{"compound": "RbSbS2", "space_group": "C2/c", "method": "HSE", "theoretical direct band gap [eV]": 2.57}
{"compound": "KPt2N", "space_group": "P4/mmm", "method": "r²SCAN", "remark": "the magnetic order is undecided", "maximum magnetic moment on an individual atom [μ_B]": 0.06, "Js [T]": 0.02, "absolute value of the spin polarization at EF [%]": 0.0, "lowest energy among non-FM spin configurations, referenced to FM [meV per magnetic atom]": 0.2}
{"compound": "SnSrN2", "space_group": "R-3m", "method": "r²SCAN", "magnetization M [μ_B/atom]": 0.00}
{"compound": "Sn17In2", "space_group": "P1", "method": "r²SCAN+rVV10 with independent particles and HSE06's gap, where absorption reaches 1 per μm", "remark": "by direct transitions alone, 0.16 eV above the indirect gap", "photon energy at which the absorption coefficient reaches 1 μm⁻¹ [eV]": 1.09}
{"compound": "ZnLiNaS2", "space_group": "I-4m2", "method": "r²SCAN", "theoretical bandgap energy [eV]": 2.65, "experimental value": "ZnLiNaS2 (alloy, P-3m1): band gap = 3.41 eV (UV-Vis transmission)"}
{"compound": "TiRb2O3", "space_group": "Cmcm", "method": "r²SCAN", "heat of formation [eV/atom]": -2.62}
{"compound": "AgNaF4", "space_group": "I4/mcm", "system": "temperature: 300", "method": "r²SCAN", "four-phonon (4ph) share of scattering among the phonons responsible for heat transport at 300 K from the Peierls–Boltzmann equation in r2SCAN [%]": 17, "phonon MFP at 50% of cumulative κL at 300 K from the Boltzmann transport equation with r2SCAN [nm]": 10.4}
{"compound": "AlTi2B2", "space_group": "P-6m2", "system": "compare: mixture", "method": "GGA-PBEsol", "volume calculated with the PBEsol functional [Å3/atom]": 11.84, "PBEsol formation energy [eV/atom]": -0.824}